Simulation summary

## triclinic bismuth oxide Bi$_{4}$O$_{7}$ (P-1), +2% biaxial strain in the (001) plane
GW (G0W0 from r2SCAN) results
calculated smallest direct gap: 2.596 eV
experiment: unstrained Bi4O7 (P-1): band gap = 1.82 eV (powder, UV-vis diffuse reflectance)

## triclinic In$_{4}$Ba$_{6}$AsP$_{7}$ (P1)
r2SCAN results
hole mass (harmonic mean over directions): 0.424 m_e
highest zone-centre vibration of the computed cell: 314.1 cm⁻¹
energy of mixing from Ba3In2P4 and Ba3In2As4 in the C2/c structure: -3.103 meV/atom

## monoclinic ZrNa$_{2}$K$_{2}$S$_{3}$Se (Cm)
r2SCAN results
mean electron mass: 0.79 electron masses

## MnIr2 (Cmmm)
PBEsol results
longitudinal speed of sound in a polycrystal: 4.923 km/s
transverse speed of sound in a polycrystal: 3.177 km/s
elastic Debye temperature: 439.3 K

## trigonal sodium silver titanium fluoride NaAgTiF$_{6}$ (P312)
AM05 results
volume: 15.3 Å³ per atom

## tetragonal SbTeO (I4/mmm)
PBEsol results
volume: 21.7 Å³ per atom

## Sr2NiCuSb2 (P-6m2)
PBEsol results
elastic constant C33: 73.03 GPa
elastic constant C44: 31.22 GPa
Poisson's ratio (Hill average): 0.277
longitudinal speed of sound in a polycrystal: 4.069 km/s
transverse speed of sound in a polycrystal: 2.261 km/s
elastic Debye temperature: 256.8 K

## MgCd4SeS4 (I-4)
HSE06 results
volume: 25.5 Å³ per atom

## LuSH (P-6m2)
HSE06 results
calculated band gap: 2.32 eV

## orthorhombic SnCu$_{2}$SiO$_{6}$ (Pmm2)
rVV10 results
remark: not the ground state; without LO-TO splitting
top optical phonon: 863 cm⁻¹

## quaternary Heusler MnCoNiSn (F-43m)
r2SCAN results
net moment: 1.49 μB per atom
experiment: saturation moment per atom = 1.2 μB (5 K, magnetisation isotherm to 50 kOe)

## tetragonal lutetium niobium vanadium oxide Lu$_{2}$NbVO$_{8}$ (I-4)
r2SCAN results
energy of formation: -3.36 eV per atom